DFT results

At the HSE06 hybrid DFT level, Cd2HgSTe2 [I-4m2, No. 119] shows a calculated E_gap of 0.78 eV.
According to EV93, a sheet of GeS [P3m1] (1 layer) has a calculated E_gap of 2.75 eV. Measurements on GeS (Pnma) find a band gap of 1.6 eV (nanostructure, 60 layers, absorption edge).
According to HSE06 hybrid DFT, the (100) surface of NbW2Mo4 [Fmmm] (6.3 Å film) has a density of states within about 0.2 eV of the Fermi energy of 0.696 states/eV per atom.
At the GGA-PBEsol level, a neutral C interstitial in MgZr3C2 [P63/mmc] (36-atom cell) shows a density of states within about 0.4 eV of the Fermi energy of 0.519 states/eV per atom.
According to r2SCAN meta-GGA, Ag4Cd2Sn2Te7Se [Cm] (middle pair) has an energy change ΔE on forming the pair from isolated defects of 0.000 eV.
At the r2SCAN meta-GGA level, BaAgAl3 [I4mm, No. 107] shows a cell length a of 4.486 Å and a c-axis length of 11.68 Å.
At the PET-OMat-S (machine-learned potential) level, Hf2Ni2GaBi [I-42d] shows a ΔH_f of -0.47 eV/atom.
At the HISS level, Mg2Sn2P3As [C2, No. 5] shows a calculated largest gap near E_F of 2.264 eV and a calculated energy gap between occupied and unoccupied states of 2.264 eV.